UCoSn (space group P-62m) was studied in DFT-r2SCAN, where its highest magnetic moment on any atom equals 2.22 μ_B, its saturation magnetic polarisation Js equals 0.42 T and its abs((N_↑ − N_↓)/(N_↑ + N_↓)) at EF equals 60 %. In the lab, UCoSn (P-62m) shows a saturation moment per atom of 0.4033 μB.

Within Boltzmann equation in r²SCAN+rVV10, CdGaSbS (space group Pmn21) (temperature: 300) is found to have an orientation-averaged phonon thermal conductivity at room temperature from r²SCAN Boltzmann transport calculations of 9.35 W m⁻¹ K⁻¹, a lowest principal lattice thermal conductivity at room temperature from the phonon Boltzmann equation with r2SCAN force constants of 7.78 W m⁻¹ K⁻¹, a lattice thermal conductivity anisotropy ratio κ_max/κ_min at room temperature (BTE, r2SCAN) of 1.44, a mean relative spectral width of the phonon modes at room temperature from Boltzmann transport theory at the r²SCAN level of 1.06 % and a r2SCAN BTE coherent share of κ_lat at room temperature of 0.52 %.

Ti3InO (space group Pm-3m) was studied in DFT-r2SCAN, where its volume per atom equals 14.8 Å³/atom.

sodium zinc orthosilicate (space group Pc) (temperature: 600, bands: hse06, carriers: electrons, doping: 19) was studied in strained cells' stresses (r²SCAN), where its longitudinal elastic constant cl (input to AMSET) equals 131 GPa.

Within vdW-DF-cx, D023-ZrGa₃ is found to have a ΔHf of -0.54 eV per atom.

α-Hf2O(PO4)2 (space group C2/m) was studied in r²SCAN, from the elastic constants, where its compressional wave speed in the polycrystal equals 5.49 km/s, its transverse elastic wave velocity vt of the polycrystalline material equals 3.17 km/s and its ΘD (elastic) equals 423 K.

NbAs (space group Pnma) was studied in DFT-r2SCAN, where its net magnetic moment μ equals 0.00 μB/atom.

Within DFT-r2SCAN, Sc₃ReO (space group Cmcm) is found to have a G of 58 GPa and an elastic modulus of 152 GPa.

Within DFT-r2SCAN, the (11-3) surface of Mg2Ag5 (space group C2/c) is found to have a surface energy σ of 0.97 J/m2.

Ba₃PtO₄ (space group I4/mmm) was studied in DFT-r2SCAN, where its K0 equals 92 GPa.

Within r²SCAN+rVV10, Bi₂Se (space group P-3m1) is found to have a ΔHf of -0.18 eV per atom.

Pd₅Ga₃ (space group Pbam) was studied in DFT-r2SCAN, where its G equals 41 GPa and its elastic modulus equals 113 GPa.